Calculated properties

Task: estimate the r2SCAN result for melilite-type Sr<sub>2</sub>CoGe<sub>2</sub>O<sub>7</sub>.
Answer: magnetization M 0.00 Bohr magnetons per atom
In the lab, Sr2CoGe2O7 (P-421m) shows a saturation moment per atom of 0.285 μB (in a saturating field, in the basal plane, 1.4 K, pulsed-field magnetization).

Q: What does r2SCAN give for hexagonal MnRuAs (No. 189)?
A: The bulk modulus B<sub>0</sub> is 172 GPa.

Q: What does r2SCAN give for orthorhombic SrCrHO<sub>2</sub> (No. 40)?
A: The ρ is 4.90 g/cm³, the energy above the lowest-energy combination of other phases is 23 meV/atom and the cohesive energy is 4.77 eV atom⁻¹.

Q: What does r2SCAN give for tetragonal RbCuZnS<sub>2</sub> (No. 87)?
A: The calculated smallest direct gap is 0.43 eV.

Task: estimate the r2SCAN result for triclinic TlC<sub>4</sub>F (No. 1).
Answer: enthalpy of formation -0.60 eV atom⁻¹

Task: estimate the PBE result for triclinic copper(II) metavanadate (No. 2).
Answer: maximum local moment m<sub>max</sub> 0.57 μ_B, saturation magnetic polarisation J<sub>s</sub> 0.00 T and energy of the lowest non-ferromagnetic order relative to the ferromagnetic state -1 meV per magnetic atom
When it is measured, the ordered moment is 0.7 μB (triclinic, for Cu, 0 K, powder neutron diffraction with NMR extrapolation).

Task: estimate the r2SCAN result for Cr3GaN (P-4m2).
Answer: ρ 6.35 g/cm³, energy above the lowest-energy combination of other phases 41 meV/atom, cohesive energy 3.97 eV atom⁻¹ and DOS at the Fermi level 0.48 per eV per atom

Q: What does r2SCAN+U give for Ni5O8 (R-3m)?
A: The enthalpy of formation is -0.90 eV atom⁻¹.

Task: estimate the r2SCAN result for monoclinic CsNa<sub>3</sub>SiO<sub>4</sub> (No. 15).
Answer: enthalpy of formation -2.22 eV atom⁻¹

Task: estimate the r2SCAN+U result for Rb3TiCl2F4 (P4/mmm).
Answer: magnetization M 0.00 Bohr magnetons per atom

Q: What does PBE give for MoSi2-type HfPd<sub>2</sub>?
A: The ρ is 12.57 g/cm³, the energy above the lowest-energy combination of other phases is 12 meV/atom, the cohesive energy is 5.41 eV atom⁻¹ and the DOS at the Fermi level is 0.64 per eV per atom.

Task: estimate the r2SCAN+rVV10 result for Pb2GeSiO6 (R-3).
Answer: V/N 14.6 Å3/atom